First-principles data

When Al2AsGaP2 (Cm, monoclinic) (+3% (001) biaxial strain) is calculated with SevenNet-0 (machine-learned potential), the V/N is 22.5 Å^3/atom.
We ran PET-MAD-S 1.6 (machine-learned potential) on AuCSc (P63mc, hexagonal) and found that its arithmetic mean of the Voigt and Reuss shear moduli is 40.68 GPa, its Hill-averaged Young's modulus is 108.3 GPa, its C11 is 146.5 GPa, its C12 is 83.54 GPa, its C13 is 86.39 GPa and its C33 is 155.8 GPa.
When Nb2Se3 (P21/m, monoclinic) (-2.4% [100] uniaxial strain) is calculated with DFT-PBE, the V/N is 20.3 Å^3/atom. When unstrained Nb2Se3 (P21/m) is measured, the volume is 20.02 Å³/atom (diffraction).
When As2Ga5P3 (R3m, rhombohedral) is calculated with DFT-PBE, the V/N is 22.4 Å^3/atom.
We ran PBE+D3(BJ) on Ag2ClH2P (Pm, monoclinic) (+1% biaxial strain parallel to (100), zero out-of-plane strain) and found that its theoretical minimum direct energy gap is 1.035 eV.
We ran PBE+D3(BJ) on a sheet of ZnSnO2 and found that its theoretical minimum direct energy gap is 3.295 eV.
We ran PET-OMAD-S (machine-learned potential) on wurtzite SiGe (P63mc) and found that its formation enthalpy is 0.02 eV atom⁻¹.
We ran DFT-PBE on HgTe2Zn (P-4m2, tetragonal) and found that its C44 is 22.90 GPa.
We ran DFT-PBE on Bi2MgO6Sn (Cm, monoclinic) and found that its average Mg-site bond length (5 nearest neighbors) is 2.095 Å.
When hafnium mononitride (HfN) (F-43m, cubic) is calculated with DFT-PBE, the volumetric mass density is 10.71 g/cm^3, the ⟨d_NN⟩ is 2.132 Å, the cell parameter a is 4.925 Å and the shortest Hf nearest-neighbor distance is 2.132 Å. Experimentally, HfN (Fm-3m) has a density of 14 g/cm³.
When AlNb2O8Sc (Cm, monoclinic) is calculated with rSCAN, the electron effective mass is 1.15 m_e.
When CuMgO2 (P4mm, tetragonal) is calculated with revTPSS (remark: doubtful), the average DOS within approximately ±0.4 eV of the Fermi level is 0.262 states/eV per atom.
When O4SiSn (I41md, tetragonal) (+1.2% (001) biaxial strain) is calculated with DFT (r2SCAN), the electron effective mass is 0.30 m_e.
We ran PBE+D3(BJ) on AsCa3Sb (Pm-3m, cubic) (ε = +2.4% along [110], all other strain components zero) and found that its theoretical energy band gap is 0.39 eV.
When WMoC2 (Pmm2) is calculated with PW91, the average DOS within approximately ±0.2 eV of the Fermi level is 0.188 states/eV per atom and the average band velocity magnitude at E_F is 4.990 10⁵ m/s.
When HfO9Pb3Ti2 (P4/mmm, tetragonal) is calculated with DFT-PBE, the electron effective mass is 0.75 m_e.